When Zr3TiO8 in P-43m is calculated with r2SCAN+D3(BJ)-ATM (remark: without LO-TO splitting), the highest zone-center phonon is 746 cm⁻¹.
When CaYCuZn in F-43m is calculated with PET-OMat-S (machine-learned potential), the volume is 22.4 Å³ per atom.
When TiP2O6F2 in P-3m1 is calculated with TASK (remark: doubtful), the hole mass (harmonic mean over directions) is 1.973 m_e.
We ran GGA-PBEsol on La2NiZn in Amm2 (at 6 GPa) and found that its lattice constant a is 4.270 Å, its lattice constant b is 3.688 Å, its lattice constant c is 10.79 Å, its density is 7.852 g/cm³, its mean distance to the nearest neighbour is 2.708 Å and its shortest distance from Ni to its first shell of neighbours is 2.480 Å.
We ran r2SCAN+D3(BJ) on RbCdBiF6 in P312 (constrained to the RbHgBiF6 lattice) and found that its calculated smallest direct gap is 5.100 eV.
When Ba3SrTe2Br4 in Pm is calculated with rVV10, the bulk modulus is 19 GPa.
We ran vdW-DF-cx on Zr2N2O in C2/m (remark: doubtful: it includes the strain energy of another functional's geometry) and found that its formation energy is -2.23 eV per atom.
When In3Ga2N5 in R3m is calculated with PET-OMat-S (machine-learned potential) (remark: without LO-TO splitting), the highest zone-center phonon is 649 cm⁻¹.
We ran r2SCAN+D4 on Cs3AgO in P63/mmc and found that its volume is 39.8 Å³ per atom.
We ran SevenNet-0 (machine-learned potential) on RbNaZnO2 in C2/c (constrained to the KNaZnO2 lattice) and found that its lowest optical phonon at the zone centre (negative if imaginary) is 57.17 cm⁻¹.
We ran r²SCAN on MgRu2B2 in P4/mbm and found that its volume is 10.6 Å³ per atom.
When W2Cu in Fmmm is calculated with EAM (force field) (remark: doubtful: it relaxed to a cell whose proportions differ from the given one's by over 8%; without LO-TO splitting), the highest zone-center phonon is 227 cm⁻¹.
We ran MACE-MPA-0 (machine-learned potential) on CaCu4Sn in F-43m and found that its bulk modulus is 79 GPa.
When Sr2Sc2O5 in C2/m is calculated with HSE, the calculated band gap is 5.23 eV.
When Sr6S5 in C2/m (constrained to the Ca6S5 lattice) is calculated with r²SCAN, the mean distance to the nearest neighbour is 2.840 Å and the mean distance from the Sr site to its 5 nearest neighbours is 2.854 Å.
We ran GGA-PBEsol on Ba2ZrHfO6 in P4/mmm and found that its calculated smallest direct gap is 3.425 eV.
When Mg2PbHg3Se3Te3 in Cm is calculated with HISS, the calculated smallest direct gap is 1.543 eV and the hole mass (harmonic mean over directions) is 0.278 m_e.
We ran AM05 on ZnHgPb2O6 in R3 and found that its energy of mixing from ZnPbO3 and HgPbO3 in the R3c structure is 8.947 meV/atom.
When MoNiSi2 in P4/nmm is calculated with r²SCAN, the volume is 12.9 Å³ per atom.
We ran PET-OMat-S (machine-learned potential) on Pd2CuGa in P4/mmm and found that its volume is 14.2 Å³ per atom.
When SrZnO2 in R-3m (-2% biaxial strain in the (10-10) plane) is calculated with r²SCAN, the calculated band gap is 2.83 eV. In experiments on SrZnO2 (Pnma), the band gap is 3.95 eV (nanostructure, optical absorption edge).
We ran HSE on BaCdAu2Ag in F222 and found that its calculated band gap is 0.00 eV.
We ran WC on Ir2PtNi in I-4m2 (+1.5% biaxial strain parallel to (001)) and found that its density of states within about 0.2 eV of the Fermi level is 1.217 states/eV per atom and its mean Fermi velocity is 3.288 10⁵ m/s.
We ran PET-OMat-S+D3(BJ) (machine-learned potential) on GaBAsSb in I212121 and found that its shear modulus (Hill average) is 50.84 GPa, its Young's modulus (Hill average) is 125.8 GPa, its highest zone-centre vibration of the computed cell is 567.2 cm⁻¹, its Poisson's ratio (Hill average) is 0.237, its Vickers hardness (empirical estimate) is 7.676 GPa and its longitudinal speed of sound in a polycrystal is 5.083 km/s.